Simulation summary

With r2SCAN+D3(BJ)-ATM, we obtain for Lu2BiTe (C2/m) an atomic volume of 28.2 Å^3/atom.
With DFT (PBEsol), we obtain for PbB2HfS6 (R-3) an atomic volume of 21.4 Å^3/atom.
Calculations on NbPt3 (Pm-3m) with WC yield an atomic volume of 15.5 Å^3/atom. Experiment gives NbPt3 (P21/m) a volume of 15.35 Å³/atom (diffraction).
Calculations on Sn3Si2Ge (Cm) with MACE-MPA-0 (machine-learned potential) yield an atomic volume of 27.7 Å^3/atom.
With PET-OMat-S (machine-learned potential), we obtain for LaMn2Ge2 (Fmmm) an atomic volume of 18.3 Å^3/atom.
Calculations on LiO (P42/mnm) (-0.8% uniaxial strain along [100]) with hybrid DFT (HSE06) yield an atomic volume of 9.7 Å^3/atom. Experiment gives unstrained LiO (P63/mmc) a volume of 8.37 Å³/atom (diffraction).
Calculations on ordered GaP0.75As0.25 (Pmm2) with sX-LDA yield an atomic volume of 20.6 Å^3/atom.
With SevenNet-l3i5+D3(BJ) (machine-learned potential), we obtain for CaMg5P4 (P-3m1) (+0.8% biaxial strain in the (0001) plane) an atomic volume of 20.0 Å^3/atom.